First-principles data

compound & symmetry & system & method & remark & result & experiment \\
\hline
monoclinic Be$_{3}$Te$_{5}$Zn$_{2}$ & P2$_{1}$ & - & r2SCAN & - & E$_{form}$ -0.5 eV atom⁻¹ & - \\
trigonal Pt$_{2}$Se$_{3}$Tl & P$\bar{3}$m1 & - & r2SCAN+rVV10 & - & calculated min. direct gap 0.62 eV & - \\
tetragonal Ag$_{2}$Al$_{5}$Ti & P4/nmm & - & r2SCAN & - & E$_{form}$ -0.2 eV atom⁻¹ & - \\
monoclinic Ag$_{2}$Hg$_{7}$Nb$_{2}$Pb$_{5}$S$_{4}$ & Pm & - & r2SCAN & - & mass per unit volume 10.01 g/cm³; energy above the lowest-energy combination of other phases 25 meV/atom; cohesive energy 2.78 eV atom⁻¹; electronic DOS g(E$_{F}$) 0.26 per eV per atom & - \\
monoclinic Cu$_{4}$GeS$_{6}$Si (010) surface & Pc & slab: large & the study of adsorption in HSE06 (starting from r2SCAN's structures) & at this coverage & adsorption energy E$_{ads}$ of H at the HSE06 level 0.30 eV & - \\
tetragonal F$_{24}$Mg$_{23}$N$_{7}$NaO & P4mm & - & r2SCAN+rVV10 & - & volume 11 Å³/atom & - \\
monoclinic potassium trimolybdate & C2/c & - & an optimally tuned hybrid (PBE-based, with a spin-orbit correction) & - & min. direct gap minus E$_{g}$ (optimally tuned hybrid DFT) 0.00 eV & - \\
orthorhombic zinc hydroxyfluoride & Pnma & - & r2SCAN & - & volume 9 Å³/atom & volume 9.38 Å³/atom (diffraction) \\
hexagonal CoNi$_{2}$ (0001) surface & P6$_{3}$/mmc & - & r2SCAN & - & E$_{vac}$ − E$_{F}$ 4.8 eV & - \\
rhombohedral Al$_{4}$As$_{6}$Ga$_{3}$Sb (10$\bar{1}$1) surface & R3 & - & r2SCAN & - & E$_{surf}$ 0.8 J/m^2 & - \\
trigonal MnN$_{2}$Zn & P3m1 & compare: mixture & LDA & - & V$_{LDA}$ 9.38 Å³/atom; LDA formation energy -0.240 eV atom⁻¹; largest magnetic moment on any atom from DFT-LDA 2.33 Bohr magnetons & - \\
hexagonal LaPdSb & P6$_{3}$/mmc & - & r2SCAN+rVV10 & - & E$_{form}$ -1.3 eV atom⁻¹ & - \\
Ir2PbSn3Ge2 & P21 & (100) surface, slab: large & RPBE & - & carbon adsorption energy calculated with the RPBE functional 3.96 eV; CH$_{3}$ adsorption energy (RPBE) 0.83 eV; relative adsorption energy E$_{ad}$(C) − E$_{ad}$(CH$_{3}$) at the RPBE level 3.13 eV & - \\
Sr3AcMnFeTi2O12 & I41/amd & - & harmonic phonons (r2SCAN, with PBEsol+U's Born charges) & - & lowest zone-center optical phonon frequency from r2SCAN (imaginary modes shown as negative) -19 cm^-1; ω$_{max}$(Γ) (r2SCAN, no LO-TO splitting) 803 cm^-1; r2SCAN frequency of the softest cell-doubling mode (imaginary shown as negative) 54 cm^-1; softest unstable phonon frequency calculated with the r2SCAN functional (negative, or 0 if there is none) -19 cm^-1; maximum phonon frequency (r2SCAN) 804 cm^-1 & - \\
tetragonal Ba$_{5}$O$_{12}$Zr$_{4}$ & I4/mmm & - & PBEsol & - & bulk modulus K 122 GPa & - \\
rhombohedral aluminum chromate & R$\bar{3}$ & - & r2SCAN, harmonic & - & lowest zone-center optical phonon frequency from r2SCAN (imaginary modes shown as negative) 49 cm^-1; ω$_{max}$(Γ) (r2SCAN, no LO-TO splitting) 1082 cm^-1; r2SCAN frequency of the softest cell-doubling mode (imaginary shown as negative) 43 cm^-1; softest unstable phonon frequency calculated with the r2SCAN functional (negative, or 0 if there is none) 0 cm^-1; maximum phonon frequency (r2SCAN) 1088 cm^-1; avg. phonon freq. (DFT, r2SCAN) 456 cm^-1 & - \\
MgCdTe2 & R-3m & - & HSE06 & - & calculated band gap 0.1 eV & - \\
calcite (calcium carbonate) & - & - & HSE06 & - & calculated band gap 7.1 eV & - \\
HfZrO4 & Cmmm & - & HSE06 & - & calculated min. direct gap 5.30 eV & - \\
triclinic AsBiO$_{3}$ & P$\bar{1}$ & Ge-for-As substitution (GeAs) & derived from HSE06, and from the study of a defect (r2SCAN, against HSE06's band edges) & - & distance from the dopant's acceptor transition level to the nearer of the VBM and CBM 1.28 eV & - \\
tetragonal Al$_{4}$Cu$_{9}$Sr & I4/mcm & - & r2SCAN & - & E$_{form}$ -0.3 eV atom⁻¹ & - \\
tetragonal Ac$_{2}$AlNO$_{5}$Ti & I4mm & - & HSE06 & - & volume 12 Å³/atom & - \\
monoclinic GdHg$_{30}$LiS$_{24}$Se$_{8}$ & Cm & - & r2SCAN+rVV10 & - & volume 26 Å³/atom & - \\
In2P2Se3S5 & P2 & (001) surface & r2SCAN+rVV10 & - & E$_{vac}$ − E$_{CBM}$ (semilocal DFT) 4.37 eV; ionisation energy I at the semilocal level 6.49 eV & - \\